| Compound | Symmetry | System | Theory | Remark | Result | experiment |
|---|---|---|---|---|---|---|
| platinum germanide PtGe$_4$ | Ccce | - | r2SCAN | - | density ρ 9.07 g/cm3; energy relative to competing phases 163 meV per atom; E$_{coh}$ 4.28 eV per atom; Fermi-level density of states 0.16 per eV per atom | - |
| InAl2N3 | Cmc21 | O on N's site | a hydrogen-like model (on r2SCAN's band mass) | a hydrogen-like estimate | deepest defect level from the nearest band edge (HSE06) 0.04 eV; O donor level below the conduction band minimum (HSE06) 0.04 eV | - |
| HgGa2Te2 | R-3m | (0001) surface | HSE06, as a correction to r2SCAN+rVV10 | - | HSE06 ionization potential 4.78 eV; HSE06 electron affinity of the most stable surface 4.10 eV | - |
| Sr$_2$SiS$_4$ | Pnma | - | r2SCAN | - | formation enthalpy -1.80 eV per atom | - |
| LiNbO2 | P63/mmc | metal: Li | r2SCAN | - | reduction limit V$_{red}$ (vs. Li) 0.49 V; specific capacity for the first step of reduction by lithium 610 mAh/g; upper limit of the electrochemical stability window vs. Li 2.05 V; gravimetric capacity from lithium released in the initial oxidation step 203 mAh/g | - |
| FeB-type NdPt | - | (210) face | r2SCAN | - | work function 3.16 eV | - |
| K$_2$GeTe$_3$O$_{12}$ | R$\bar{3}$m | - | DD-RSH-CAM with spin-orbit coupling | - | calculated band-gap energy 4.64 eV | - |
| La4Ni3O10 | I4/mmm | - | r2SCAN | - | compression modulus 183 GPa | La4Ni3O10 (monoclinic trilayer Ruddlesden-Popper, P21/c): bulk modulus 188 GPa (powder, 300 K, high-pressure synchrotron XRD) |
| Ag$_8$Zn$_2$In intermetallic | C2/m | - | r2SCAN | - | formation enthalpy -0.03 eV per atom | - |
| Ag$_2$ZnSiTe$_4$ | I$\bar{4}$ | - | derived from HSE06, and from the study of doping limits (r2SCAN, against HSE06's band edges) | - | Fermi energy range ΔE$_F$ between the two doping limits 0.81 eV | - |
| triclinic La$_2$W$_2$O$_9$ | - | Zn interstitial | r2SCAN, against HSE06's band edges | - | deepest defect energy level (above the VBM or below the CBM, whichever is closer) 0.97 eV | - |
| Sr$_2$CuAl$_7$ intermetallic | P4mm | - | r2SCAN, from the Fermi surface | - | mean free-carrier plasma frequency ω$_{pl}$ 4.04 eV | - |
| B-type Gd$_2$Si$_2$O$_7$ | - | neutral vacant O site, O-rich growth conditions | r2SCAN | - | ΔE$_f$ 6.06 eV | - |
| Pd$_2$Sb$_3$Se | P$\bar{3}$m1 | - | r2SCAN+rVV10 | - | G-modulus 29 GPa; E 76 GPa | - |
| tantalum iron boride TaFeB$_3$ | Cmcm | - | r2SCAN | - | total magnetic moment per atom 0.00 μB per atom | - |
| eta-carbide-type Ti$_4$Ni$_2$O | - | (100) face | r2SCAN | - | γ$_{surf}$ 2.43 J/m2 | - |